Calculated properties

| Formula | Space group | System | measured | Method | Result |
|---|---|---|---|---|---|
| Cu4TiS4 | I-42m | - | - | HSE06 | magnetic moment 0.00 μB per atom |
| half-Heusler ZrPtPb | - | temperature: 900, bands: hse06, carriers: holes, doping: 19 | - | AMSET without the carriers' screening of phonons (r²SCAN's bands fitted to HSE06's, with spin-orbit coupling) | μh (AMSET, 900 K) 41 cm²/(V s); hole drift mobility along the second-best axis at T = 900 K from AMSET 41 cm²/(V s); POP share of the total hole scattering rate at 900 K (pure crystal) 90 %; intrinsic hole–polar-phonon scattering rate at 900 K 47.4 per ps; hole drift mobility μ computed using AMSET at a carrier density of 10¹⁹ cm⁻³ and 900 K 37 cm²/(V s); σ (p = 10¹⁹ cm⁻³, 900 K, AMSET) 59 S/cm |
| Os2TiAl | P4/mmm | (110) surface plane | - | r2SCAN | surface energy γ 2.85 J/m² |
| LaNiC | P4_2/mmc | compare: mixture | - | RPBE against the same mixture relaxed again | RPBE energy relative to the mixture of competing phases -2 meV per atom |
| Rb3Sb2Br9 | P-3c1 | - | Rb3Sb2Br9 (P-3m1): optical gap 2.48 eV (at an unstated temperature) | HSE06 | calculated band-gap energy 2.52 eV |
| Ru3OsGa4Al4 | C2 | - | - | r2SCAN | cell volume per atom 13.8 A^3/atom |
| V2BS | P6_3/mmc | - | - | PBEsol | bulk elastic modulus 207 GPa |
| MoAlGe | P3_112 | - | - | r2SCAN | ΔEf -0.26 eV per atom |
| tricopper arsenide (Cu3As) | P6_3/mmc | - | - | r2SCAN | bulk elastic modulus 134 GPa |
| Li2Hf3N4 | R-3m | - | - | r2SCAN | spectral width of the transparent region above the lowest plasmon frequency 0.22 eV; width of the energy window where the principal components of Re ε differ in sign 0.95 eV; C*ab 27; L* 73; redness (a*) 11; colour coordinate b* 25 |
| Ta3VRe4 | Im-3m | - | - | r2SCAN | ΔEf -0.45 eV per atom |
| Cu2ZnSnSe2S2 | Fmm2 | - | - | r2SCAN | cell volume per atom 21.4 A^3/atom |
| Mg3TiNi8Ge4 | Pm-3m | - | - | r2SCAN | cell volume per atom 12.4 A^3/atom |
| Pr2ZnSb4 | P-4m2 | - | - | r2SCAN | cell volume per atom 28.2 A^3/atom |
| Mg2Be4CN2F2 | I4/mmm | - | - | r2SCAN | magnetic moment 0.00 μB per atom |
| Sc2TcNi | P4/mmm | (102) surface plane | - | r2SCAN | E_vac − EF 3.90 eV |
| YTaIr2Sb2 | Pmm2 | - | - | r2SCAN | magnetic moment 0.00 μB per atom |
| RbZnAuTe2 | Cmme | - | - | HSE06 | magnetic moment 0.00 μB per atom |
| AgFeGe2O6 | C2/c | - | - | r²SCAN+U | magnetic moment 0.00 μB per atom |
| Mg6As3P | P-3m1 | temperature: 300, mass of: P, mass: 75.0 | - | Boltzmann equation in r²SCAN+rVV10, with P's mass set to 75 | average lattice thermal conductivity at room temperature (BTE, r2SCAN) with the atomic mass of one element changed 1.26 W/mK; maximum directional κL at room temperature from the r2SCAN phonon Boltzmann transport equation with one element's mass modified 1.39 W/mK; lowest directional κL at room temperature (r2SCAN, phonon BTE, mass of one element altered) 1.19 W/mK; κL,max/κL,min at room temperature (r²SCAN, BTE, mass of one element modified) 1.17; direction-averaged κL at room temperature without isotope scattering (r2SCAN phonon BTE, modified atomic mass for one element) 1.27 W/mK; average phonon linewidth-to-frequency ratio at room temperature from the r2SCAN Boltzmann transport equation with the mass of one element modified 6.26 % |
| ReRuB4 | P-6m2 | - | - | r2SCAN | crystallographic density Dx 10.19 g/cm^3; decomposition energy ΔEd (compound minus competing phases) -6 meV per atom; electronic DOS g(EF) 0.17 per eV per atom |
| Cs2LiBi | P6_3/mmc | - | - | HSE06+D3 | magnetic moment 0.00 μB per atom |
| W2ReTc | Fm-3m | (331) surface plane | - | PBEsol | E_vac − EF 4.69 eV |
| ordered Hf0.75Ti0.25N | I4/mmm | - | - | PBEsol | ΔEf -1.87 eV per atom |